{"formula": "monoclinic SnGeO4 (010) surface", "sg": "P21/c", "case": "5.0 Å film", "xc": "PBE0@PBE", "electron affinity [eV]": 5.88}
{"formula": "trigonal SnGe2 (11-20) surface", "sg": "P3m1", "case": "8.6 Å film, hydrogen-capped", "xc": "GGA-PBEsol", "electron affinity [eV]": 3.78}
{"formula": "monoclinic MgSn5O6", "sg": "Cm", "case": "2D sheet, 1 layer", "xc": "r²SCAN+rVV10", "remark": "doubtful", "electron affinity [eV]": 2.68}
{"formula": "trigonal GaAlPSb (11-20) surface", "sg": "P3m1", "case": "4.1 Å film", "xc": "r2SCAN meta-GGA", "electron affinity [eV]": 3.85}
{"formula": "rhombohedral ZrSiC2 (11-20) surface", "sg": "R3m", "case": "6.6 Å film", "xc": "GGA-PBE", "electron affinity [eV]": 2.87}
{"formula": "trigonal GeSi5 (11-20) surface", "sg": "P3m1", "case": "5.9 Å film, hydrogen-capped", "xc": "optB88-vdW", "electron affinity [eV]": 3.44}
{"formula": "NbSe2Br2", "case": "Hf incorporated on the Nb sublattice in a sheet, 1 in 6", "xc": "GGA-PBEsol", "electron affinity [eV]": 4.43}
{"formula": "WZ GaAs (10-10) surface", "case": "6.9 Å film", "xc": "GGA-PBE", "electron affinity [eV]": 3.69, "experiment": "GaAs (F-43m): electron affinity 4.07 eV (300 K)"}
{"formula": "wurtzite CdS", "sg": "P63mc", "case": "(10-10) surface, 14.6 Å film", "xc": "HSE06@PBE", "electron affinity [eV]": 4.39, "experiment": "CdS (P63mc): electron affinity 4.5 eV (n-type)"}
{"formula": "Cd2P3Cl", "sg": "C2/c", "case": "(001) surface, 11.3 Å film", "xc": "HSE06@PBE", "electron affinity [eV]": 5.02}
{"formula": "monoclinic BiSb3S3Te3", "sg": "Cm", "case": "2D sheet, 2 layers", "xc": "PBE+D3(BJ)", "remark": "doubtful", "electron affinity [eV]": 4.60}
{"formula": "quartz (SiO2)", "sg": "P3121", "case": "(0001) face, 12.7 Å film", "xc": "GGA-PBEsol", "electron affinity [eV]": 4.63, "experiment": "SiO2 (amorphous): electron affinity 0.9 eV (300 K, approximate)"}
{"formula": "monoclinic BiSbSeTe2", "sg": "Pm", "case": "2D sheet, 2 layers", "xc": "r2SCAN meta-GGA", "remark": "doubtful", "electron affinity [eV]": 4.39}
{"formula": "Sn2ZrPtS8", "case": "2D sheet", "xc": "GGA-PBEsol", "electron affinity [eV]": 5.41}
{"formula": "rhombohedral In2Ga3As4Sb (11-20) surface", "sg": "R3m", "case": "4.2 Å film", "xc": "GGA-PBEsol", "electron affinity [eV]": 3.74}
{"formula": "rhombohedral CdIn4As4S (11-20) surface", "sg": "R3m", "case": "8.7 Å film", "xc": "GGA-PBE", "electron affinity [eV]": 4.17}
{"formula": "tetragonal PbSnO2", "sg": "P4mm", "case": "2D sheet, 2 layers", "xc": "rev-vdW-DF2", "remark": "doubtful", "electron affinity [eV]": 4.52}
{"formula": "WMoTe3Se", "case": "2D sheet", "xc": "rev-vdW-DF2", "remark": "doubtful", "electron affinity [eV]": 3.94}
{"formula": "monoclinic SnGeSe4", "sg": "C2/m", "case": "2D sheet, 1 layer", "xc": "DFT-LDA", "electron affinity [eV]": 5.55}
{"formula": "trigonal Ga5AlN6 (10-10) surface", "sg": "P31m", "case": "14.4 Å film", "xc": "PBEsol+D3", "electron affinity [eV]": 3.89}
{"formula": "rhombohedral SiGe (11-20) surface", "sg": "R-3m", "case": "5.9 Å film, hydrogen-capped", "xc": "DFT-LDA", "electron affinity [eV]": 3.43}
{"formula": "Al3GaTeSeS2", "case": "2D sheet", "xc": "r2SCAN meta-GGA", "remark": "doubtful", "electron affinity [eV]": 3.64}
{"formula": "zinc-blende ZnSe (110) surface", "sg": "F-43m", "case": "6.1 Å film", "xc": "GGA-PBE", "electron affinity [eV]": 3.80, "experiment": "electron affinity 4.12 eV ((110) face, photoemission ionisation energy minus band gap)"}
{"formula": "hexagonal SiC", "sg": "P-6m2", "case": "2D sheet, 1 layer", "xc": "LAK", "electron affinity [eV]": 2.26, "experiment": "SiC (phase not stated): electron affinity 4 eV"}